First-principles data

## IrRhZnGa (space group F-43m)
HSE06 results
bulk modulus: 225 GPa

## CsS3Si (space group P-1, triclinic), uniaxially strained by +1.5% along [100], zero transverse strain
r²SCAN results
lowest optical phonon at the zone centre (negative if imaginary): 50.79 cm⁻¹
mean electronic relative permittivity: 4.220
long-wavelength refractive index (mean over directions): 2.054

## F2LaS2Sb (space group Pmn21, orthorhombic), +2.25% (001) biaxial strain, out-of-plane dimension fixed
HSE06 results
calculated smallest direct gap: 2.427 eV

## MnNb5 (space group Cmmm, orthorhombic)
HSE06 results
remark: without LO-TO splitting
highest zone-center phonon: 271 cm⁻¹

## alpha-BeO4S, P = 3 GPa
GLLB-SC results
calculated band gap: 11.37 eV

## Ba3MgO4 (space group Pmmm, orthorhombic)
PBEsol results
remark: without LO-TO splitting
highest zone-center phonon: 457 cm⁻¹

## CaCdSe2 (space group P4/mmm, tetragonal)
vdW-DF-cx results
density of states within about 0.2 eV of the Fermi level: 0.161 states/eV per atom
mean Fermi velocity: 3.139 10⁵ m/s

## Cd3Hg2Se5 (space group R3m, rhombohedral), in the Cd3Hg2S5 lattice
TPSS results
remark: doubtful: the gap is so narrow that the bands may be crossed or inverted
calculated smallest direct gap: 0.076 eV

## NiCuSb2 (space group P-3m1), +2% biaxial strain in the (11-20) plane, other dimensions held
r²SCAN results
density of states within about 0.2 eV of the Fermi level: 0.365 states/eV per atom
mean Fermi velocity: 7.524 10⁵ m/s
energy relative to the unstrained cell: 9.741 meV/atom
mean in-plane stress, positive in tension: 4.037 GPa

## CdO4Zn3 (space group R-3m, rhombohedral)
HSE06 results
calculated band gap: 1.98 eV
lab value: CdO4Zn3 (alloy, P63mc): band gap = 2.46 eV (film, near-band-edge luminescence)

## CdHg3Te6Zn2 (space group P3m1, trigonal)
PBEsol results
bulk modulus: 43 GPa

## Tl2LiYI6 (space group Fm-3m)
LDA results
remark: doubtful
electron effective mass: 0.35 electron masses